Calculated properties

compound & symmetry & case & measured & method & remark & result \\
\hline
Na$_{3}$H$_{2}$At & I4/mmm, tetragonal & - & - & GGA-PBEsol & - & total (electronic + ionic) dielectric constant 10.4 \\
BaSrMg$_{4}$Ag$_{6}$ & P6/mmm, hexagonal & under biaxial strain of +1.5% in the (10-10) plane & - & r2SCAN meta-GGA & - & atomic volume 23.8 A^3/atom \\
ZrMo$_{2}$Si$_{6}$ & C222, orthorhombic & - & - & GGA-PBEsol & - & lowest zone-center optical phonon frequency (negative if imaginary) 148.8 1/cm \\
TaNi6Sn & P4/mmm & -2% biaxial strain in the (110) plane & - & r2SCAN meta-GGA & - & atomic volume 12.0 A^3/atom \\
TiNiAl$_{4}$ & Amm2, orthorhombic & - & - & HSE06 hybrid DFT & - & computed energy band gap 0.00 eV \\
Fe$_{8}$Al & I4/mmm, tetragonal & - & - & PBEsol+SOC & - & density of electronic states g(E) within roughly 0.2 eV on either side of the Fermi level 1.064 states/eV per atom; largest atomic spin magnetic moment 2.313 Bohr magnetons; largest orbital moment magnitude on any atom 0.072 Bohr magnetons \\
HgPb$_{4}$S$_{5}$ & R-3m, rhombohedral & - & - & MS1 & doubtful: it includes the strain energy of another functional's geometry & E$_{form}$ -0.36 eV per atom \\
GaAl5N5P & P3m1 & - & - & MACE-MPA-0 (machine-learned potential) & - & E$_{form}$ -1.13 eV per atom \\
TiAg$_{2}$Al & Fm-3m, cubic & - & - & mBEEF & - & density of electronic states g(E) within roughly 0.2 eV on either side of the Fermi level 0.474 states/eV per atom; average band velocity magnitude at E$_{F}$ 4.654 10⁵ m/s \\
Ba$_{2}$MnO$_{2}$Cl$_{2}$ & I4/mmm, tetragonal & using the Sr$_{2}$MnO$_{2}$Cl$_{2}$ cell parameters & - & LDA+U & - & magnetic moment per atom 0.71 μB per atom \\
SnGe$_{3}$SeTe$_{3}$ & Pm, monoclinic & (001) biaxial strain, ε$_{∥}$ = -1.5%, ε$_{⊥}$ = 0 & - & HSE06 hybrid DFT & - & computed lowest direct bandgap 0.765 eV \\
Y$_{3}$Lu$_{3}$Al$_{2}$O$_{2}$ & Fmmm, orthorhombic & - & - & DFT-LDA & - & computed energy band gap 0.00 eV \\
ordered In$_{0.75}$Ga$_{0.25}$As & P-4m2, tetragonal & - & - & r2SCAN meta-GGA & - & E$_{form}$ -0.39 eV per atom \\
Cd$_{4}$HgS$_{4}$Te & Imm2, orthorhombic & - & - & GGA-PBEsol & - & Θ$_{D}$ (elastic) 188.9 K \\
half-Heusler TiIrSb & F-43m & - & - & r2SCAN meta-GGA & - & atomic volume 19.3 A^3/atom \\
InGaPSb & Pm, monoclinic & - & - & PBEsol0+SOC & - & atomic volume 26.3 A^3/atom \\
Ca2Ag2SeTeF2 & P4mm & - & - & GGA-PBEsol & - & computed lowest direct bandgap 0.957 eV \\
fct FePt & - & - & volume = 13.80 Å³/atom (diffraction) & r2SCAN+rVV10 & - & atomic volume 13.8 A^3/atom \\
CaBi$_{2}$ & Cmcm, orthorhombic & - & - & r2SCAN meta-GGA & without LO-TO splitting & highest-frequency Γ mode without LO–TO splitting 164 1/cm \\
Mg$_{2}$SiGeP$_{3}$Bi & P1, triclinic & - & - & HSE06 hybrid DFT & - & computed energy band gap 1.48 eV \\
Cd$_{6}$Te$_{5}$S & I222, orthorhombic & - & - & PET-OMat-S (machine-learned potential) & - & E$_{form}$ -0.38 eV per atom \\
ordered GaTe$_{0.75}$Se$_{0.25}$ & P3m1, trigonal & - & - & HSE06+D3(BJ) & - & computed energy band gap 0.83 eV \\
ordered Sn$_{0.4}$Ge$_{0.6}$ & R-3m, rhombohedral & - & - & r2SCAN meta-GGA & - & density of electronic states g(E) within roughly 0.2 eV on either side of the Fermi level 0.064 states/eV per atom \\
CsNaS & P4$_{2}$/mmc, tetragonal & - & - & mBJ & - & electron effective mass m* 0.52 m_e \\